| Compound | Space group | Case | Functional | V/N [A^3/atom] | experiment |
|---|---|---|---|---|---|
| In3AgAu3Pd2 | P-62m, no. 189 | under 5 GPa pressure | PET-MAD-S 1.6 (machine-learned potential) | 18 | - |
| In2Li2YCa | P-3m1, no. 164 | - | HSE12s | 26 | - |
| MoWNbTe6 | Cm, no. 8 | - | rVV10 | 27 | - |
| Ga4NP2As | P3m1, no. 156 | under 7.5 GPa pressure | MS1 | 17 | - |
| ZnCoNb2 | P4/mmm, no. 123 | - | PET-OMat-S (machine-learned potential) | 15 | - |
| CaGe4O9 | C2, no. 5 | - | r2SCAN | 12 | - |
| In3AgAs2S2 | P-4m2, no. 115 | - | PET-MAD-S 1.6 (machine-learned potential) | 26 | - |
| Bi2GeO5 | Cmc2_1, no. 36 | biaxially strained by +2% in the (100) plane | PBEsol | 15 | unstrained Bi2GeO5 (Cmc21): volume 14.46 Å³/atom (diffraction) |
| Ru2SrSe6 | P-31m, no. 162 | - | LAK | 24 | - |
| C6H8N2O2 | P2_1/c, no. 14 | biaxially strained by -1% in the (010) plane | HSE06+D3 | 8 | unstrained C6H8N2O2 (P21/c): volume 9.31 Å³/atom (293 K, diffraction) |
| AlZn2NS2 | Cmc2_1, no. 36 | - | r2SCAN | 16 | - |
| AlAgPtRh | F-43m, no. 216 | - | LDA | 15 | - |
| Ni2RhMo7 | P3m1, no. 156 | - | PBEsol | 14 | - |
| La2BaO2 | I4/mmm, no. 139 | - | PBEsol | 33 | - |
| In3AlN3As | P3m1 | - | r2SCAN | 17 | - |
| SnCuNa2Cl6 | R3, no. 146 | - | r2SCAN | 24 | - |
| Pt3Ti3Ge2Si | Imm2, no. 44 | - | PBEsol | 17 | - |
| B4NP2As | Pmm2, no. 25 | - | SevenNet-l3i5+D3(BJ) (machine-learned potential) | 15 | - |
| Nb | Fd-3m | - | TM | 19 | Nb (Im-3m): volume 18.07 Å³/atom (diffraction) |
| θ-Al2O3 | - | +2.4% uniaxial strain parallel to [100] | PBEsol | 10 | unstrained Al2O3 (C2/m): volume 9.37 Å³/atom (diffraction) |
| MnSrSb2 | P4/nmm, no. 129 | biaxially strained by +0.75% in the (001) plane | r2SCAN | 29 | - |
| NdLa3Te4Cl4 | Fmm2, no. 42 | - | PET-OMat-S (machine-learned potential) | 28 | - |
| Fe3Ir3Co8 | Cmmm | +1.5% uniaxial strain along [010] | PBEsol | 11 | - |
| C8H6CrS4 | P-1, no. 2 | - | LDA | 13 | - |